r2SCAN0 gives PbPd7BrF15 (R3) a formation enthalpy of -1.67 eV per atom.

r²SCAN gives Hf1 N2 Ra1 (Pbca) a formation enthalpy of -1.42 eV per atom.

r²SCAN predicts that Bi1 Nb3 O10 (P-1) has a formation enthalpy of -2.35 eV per atom.

r2SCAN+rVV10 predicts that Bi3 Ca2 Y2 (R-3m) has a formation enthalpy of -0.91 eV per atom.

r2SCAN+U gives Ca7Mn8BTe8O48 (P1) a formation enthalpy of -1.98 eV per atom.

r²SCAN predicts that S6 Sn1 Ta3 (P63/mcm) has a formation enthalpy of -1.14 eV per atom.

PBEsol gives N4 Sc1 Ti4 (C2/m) a formation enthalpy of -1.82 eV per atom.

r²SCAN gives Fe4 N3 (I4/mmm) a formation enthalpy of 0.02 eV per atom.

r2SCAN+U predicts that Ni1 O2 (I41/amd) has a formation enthalpy of -0.45 eV per atom.

r2SCAN+rVV10 predicts that Cd1 O6 Sb2 (P42/mnm) has a formation enthalpy of -1.56 eV per atom.

r2SCAN+rVV10 gives K13 S40 Sc24 (P3m1) a formation enthalpy of -2.08 eV per atom.

r²SCAN gives Os1 Pd1 Re3 Ti5 (P4mm) a formation enthalpy of -0.59 eV per atom.

r2SCANh gives Ag32 Cl1 N15 O16 S8 (P1) a formation enthalpy of -0.05 eV per atom.

r2SCAN+U gives O3 W1 (P-421m) a formation enthalpy of -2.19 eV per atom. Experiment gives O3 W1 (P21/c) a formation enthalpy of -842.9 kJ/mol.

r2SCAN+rVV10 predicts that As2 S1 Th2 (Pnma) has a formation enthalpy of -1.69 eV per atom.

r²SCAN predicts that Er20Ru5RhPt54 (I4) has a formation enthalpy of -1.05 eV per atom.

HSE06+D3 gives beta-CuI (P-3m1) a formation enthalpy of -0.26 eV per atom. As measured, CuI (F-43m) has a formation enthalpy of -67.8 kJ/mol, or -0.351 eV/atom (298.15 K).

r2SCAN+U predicts that Ni1 O3 Th1 (Pnma) has a formation enthalpy of -2.97 eV per atom.

r²SCAN gives NaCaPO4 (Pnma) a formation enthalpy of -2.89 eV per atom. When NaCaPO4 (beta, orthorhombic low-temperature phase, Pna21) is measured, the formation enthalpy is -2018 kJ/mol (powder, 298.15 K, acid-solution calorimetry in 5 N HCl).

r²SCAN predicts that B6 Ga1 Ni20 Zn2 (Fm-3m) has a formation enthalpy of -0.28 eV per atom.

r²SCAN predicts that Al3 N4 Tl1 (Pmn21) has a formation enthalpy of -0.97 eV per atom.

r²SCAN gives Mg1 N1 Ni3 (Pm-3m) a formation enthalpy of -0.20 eV per atom.

r2SCAN+rVV10 gives F6 Li2 V1 (P42/mnm) a formation enthalpy of -3.24 eV per atom.

PBEsol predicts that A15 V3Sb (Pm-3n) has a formation enthalpy of -0.26 eV per atom.

r²SCAN gives Nb6 O13 Ra4 (I4/mmm) a formation enthalpy of -2.81 eV per atom.

r²SCAN gives Si1 Ti1 Y1 (P4/nmm) a formation enthalpy of -0.74 eV per atom.

r²SCAN predicts that RbCrO2 (P63/mmc) has a formation enthalpy of -2.02 eV per atom.

r²SCAN predicts that Ca16 Ge23 Y24 Zn1 (Amm2) has a formation enthalpy of -0.81 eV per atom.

r2SCAN+rVV10 gives Al1 Hf4 N2 Pb2 (P63/mmc) a formation enthalpy of -0.97 eV per atom.

r²SCAN predicts that Pt4Ga3Ge4 (R-3m) has a formation enthalpy of -0.45 eV per atom.

r²SCAN gives Ag2 Mg1 S6 Se2 Sn3 (R-3m) a formation enthalpy of -0.60 eV per atom.

r²SCAN predicts that Ga2 K1 Na1 O12 Ti4 (P21/m) has a formation enthalpy of -2.82 eV per atom.